Calculated properties

Mg2Zr2Mn (I4/mmm) (-2% uniaxial strain along [110]) was studied in PBEsol+DMFT, where its largest persistent d-electron local moment in the paramagnet equals 0.249 μB, its largest equal-time local magnetic moment of any d shell equals 1.862 μB and its mass enhancement factor equals 1.109. Within PBEsol, Cd1 Ge1 N1 Sr2 (P2_1/m) is found to have a volume of 24 A^3/atom. Within PBEsol, Co1 Hf4 (Ibam) is found to have a volume of 19 A^3/atom. Within r²SCAN, Co3 Nb2 Rh1 (R-3m) is found to have a mass per unit volume of 9.780 g/cm^3, an avg. NN distance rNN of 2.523 angstrom, a lattice constant a of 4.754 angstrom, a c-axis lattice parameter of 12.12 angstrom and a ⟨dNN⟩ (Rh site, 6-fold coordination) of 2.441 angstrom. C1 N1 S2 Y4 (P2/m) (-0.8% biaxial strain in the (001) plane) was studied in PET-MAD-S 1.6 (machine-learned potential), where its volume equals 18 A^3/atom. Within BEEF-vdW, Ru1 Sb2 U1 (P4/nmm) is found to have a magnetic moment per atom of 0.5 μB/atom. Within mBJ, Ba4Ga6O12S (I-43m) is found to have a calculated Eg of 4.7 eV. ordered Cd0.25Zn0.75Se0.125S0.125Te0.75 (Cm) was studied in r²SCAN, where its conduction-band effective mass equals 0.13 mₑ. Within rVV10, C18H10Br2N2O4 (P2_1/c) is found to have a volume of 11 A^3/atom. As measured, it has a volume of 11.17 Å³/atom (298 K, diffraction). As1 Ir2 S2 Sb1 (P2_1) was studied in r²SCAN, where its conduction-band effective mass equals 0.49 mₑ. Within PBEsol, Ga1 Mn1 Si1 (Pnma) is found to have a GH of 133.6 GPa, a Hill Young's modulus EH of 323.6 GPa, a Hill-averaged Poisson ratio of 0.211, an aggregate compressional wave velocity VP of 7.200 km s⁻¹ and a polycrystalline shear wave velocity of 4.357 km s⁻¹. Within MACE-MPA-0 (machine-learned potential), Co3 Fe1 Sc2 (R-3m) is found to have a GH of 52.29 GPa, a Hill Young's modulus EH of 139.0 GPa, a C11 of 207.5 GPa, a C12 of 90.87 GPa, a C13 of 100.2 GPa and a C33 of 226.4 GPa. Within r²SCANh, Al4CO4 (Cmc21) (+1% uniaxial strain along [100]) is found to have a calculated Eg of 5.0 eV. Within LDA, Ba3 Fe2 O9 Pb1 (P-3m1) (remark: not the ground state) is found to have a calculated Eg of 0.0 eV. Within SevenNet-0+D3(BJ) (machine-learned potential), Zr2PdS6 (P-1) (remark: doubtful: it relaxed to a cell whose proportions differ from the given one's by over 8%; without LO-TO splitting) is found to have a highest-frequency Γ mode without LO–TO splitting of 471 1/cm. Within CHGNet 0.3.0 (machine-learned potential), brookite titanium(IV) oxide (+0.75% biaxial strain in the (001) plane) is found to have a volume of 11 A^3/atom. In the lab, unstrained TiO2 (Pbca) shows a volume of 10.72 Å³/atom (diffraction). Hf2 Pt1 W1 (P4/mmm) was studied in PET-OMAD-S (machine-learned potential), where its C44 equals 73.72 GPa, its Hill-averaged Poisson ratio equals 0.342, its aggregate compressional wave velocity VP equals 3.904 km s⁻¹, its polycrystalline shear wave velocity equals 1.912 km s⁻¹ and its θD from the mean sound velocity equals 244.9 K. Within r²SCAN, In3Ga4P4As3 (R3m) is found to have a lattice constant a of 4.054 angstrom, a c-axis lattice parameter of 69.82 angstrom, a mass per unit volume of 4.872 g/cm^3 and an avg. NN distance rNN of 2.445 angstrom. Within r²SCAN0, Cl6 Cs2 Hg1 Pb1 (I4/mmm) is found to have a calculated Eg of 3.1 eV. 3R-GaAgO2 was studied in PBEsol, where its C33 equals 438.4 GPa, its C44 equals 16.72 GPa and its Hill-averaged Poisson ratio equals 0.356. Ni3 Rh5 (I-4m2) was studied in MACE-MPA-0 (machine-learned potential), where its GH equals 107.6 GPa, its Hill Young's modulus EH equals 280.4 GPa, its C11 equals 334.8 GPa, its C12 equals 190.7 GPa, its C13 equals 185.8 GPa and its C33 equals 346.9 GPa. C5 Fe1 O5 (C2/c) (+2.4% biaxial strain in the (100) plane) was studied in r²SCAN+rVV10, where its conduction-band effective mass equals 3.97 mₑ. Within EAM (force field), Ta1 Ti1 W4 (C2/m) (+0.8% uniaxial strain along [010]) is found to have a volume of 16 A^3/atom. Within Stillinger-Weber (force field), ordered Hg0.5Zn0.5S0.75Se0.25 (R3m) (remark: without LO-TO splitting) is found to have a highest-frequency Γ mode without LO–TO splitting of 428 1/cm.